According to PET-OMat-S (machine-learned potential), WSi3O8 (C2/m) has a compression modulus of 269 GPa.
At the PBEsol level, CdMgSSe (P3m1) shows a compression modulus of 55 GPa.
At the EAM (force field) level, Co3Pt2Ni3 (P4mm) shows a compression modulus of 200 GPa.
According to AM05, TiRu (Pm-3m) (constrained to the HfRu lattice) has a compression modulus of 112 GPa.
At the PBE level, Ge3C (P3m1) shows a compression modulus of 86 GPa.
At the PBE level, AlNbMo2 (Fm-3m) shows a compression modulus of 193 GPa.
According to PET-OMat-S (machine-learned potential), HfZrN2 (P4/mmm) (P4/mmm order with 22% unlike pairs) has a compression modulus of 246 GPa.
At the MACE-MPA-0 (machine-learned potential) level, TaHfSi2 (R-3m) shows a compression modulus of 123 GPa.
As measured, unstrained AlP (F-43m) has a bulk modulus of 95 GPa. According to PET-OMAD-S (machine-learned potential), AlP (P63mc) (constrained to the AlAs lattice) has a compression modulus of 51 GPa.
Experiment gives Pd (Fm-3m) a bulk modulus of 180.8 GPa (300 K). At the EAM (force field) level, face-centered cubic Pd shows a compression modulus of 195 GPa.
According to SevenNet-0 (machine-learned potential), ScAlN2 (P4/mmm) (6 GPa) has a compression modulus of 272 GPa.
According to r²SCAN+rVV10, L12 ScPd3 (Pm-3m) has a compression modulus of 167 GPa.
In the lab, Sn (Fd-3m) shows a bulk modulus of 43 GPa (diamond cubic (alpha)). According to MACE-MPA-0 (machine-learned potential), alpha-Sn (Fd-3m) has a compression modulus of 36 GPa.
In experiments on ZnO (P63mc), the bulk modulus is 143 GPa. According to PET-OMAD-S (machine-learned potential), B3 ZnO has a compression modulus of 143 GPa.
According to PBEsol, In3AlN4 (Pm) has a compression modulus of 149 GPa.
According to PBEsol, ZrTiCN (P4/mmm) has a compression modulus of 263 GPa.
At the PET-OMAD-S (machine-learned potential) level, B2PN (P-4m2) shows a compression modulus of 222 GPa.
At the PET-OMat-S (machine-learned potential) level, InGaPBi (Pmm2) shows a compression modulus of 44 GPa.
At the PET-OMAD-S (machine-learned potential) level, YSc3Sb4 (R-3m) shows a compression modulus of 67 GPa.
At the MACE-MPA-0 (machine-learned potential) level, InAl2GaSe6 (R3) shows a compression modulus of 63 GPa.
At the SevenNet-0 (machine-learned potential) level, Sr3HfSn2O9 (P4/mmm) shows a compression modulus of 147 GPa.
According to PBEsol, TaNbSe8 (P422) has a compression modulus of 55 GPa.
As measured, AlN (Fm-3m) has a bulk modulus of 295 GPa (powder, diamond anvil cell equation of state). At the vdW-DF2 level, B1 AlN shows a compression modulus of 221 GPa.
At the SevenNet-l3i5 (machine-learned potential) level, Au2CoIn (P3m1) shows a compression modulus of 126 GPa.